cubic PY(001) slab in Fm-3m, #225, 14.0 Å film | DFT-LDA | calculated band gap: 0.0 eV; vs lab value: bulk PY (Fm-3m): band gap = 1.0 eV
monoclinic PdSSe(001) slab in P2_1/c, #14, 11.4 Å film | SCAN | calculated band gap: 0.0 eV; vs lab value: bulk PdSSe (PdS2 type): band gap = 0.65 eV
chalcopyrite CuInS2(110) slab in I-42d, #122, 5.9 Å film | GGA-PBE | calculated band gap: 0.9 eV; vs lab value: bulk CuInS2 (chalcopyrite, I-42d): band gap = 1.53 eV
rhombohedral AgInTe2(11-20) slab in R3m, #160, 9.3 Å film | WC | calculated band gap: 0.7 eV; vs lab value: bulk AgInTe2 (I-42d): band gap = 0.96 eV
monoclinic AgCuI2 in P2_1/m, #11, two-dimensional crystal, 2 layers | PBE+D3 | calculated band gap: 1.5 eV
ordered In0.5Ga0.5N, (11-20) slab, about 8 Å thick (on the ordered crystal's own axes) | rSCAN | calculated band gap: 1.0 eV
monoclinic ordered In0.25Ga0.75P(010) slab in Cm, #8, 9.8 Å film | MS2 | calculated band gap: 1.2 eV
monoclinic GeN2OSi in Cm, #8 | DFT-LDA | calculated band gap: 3.4 eV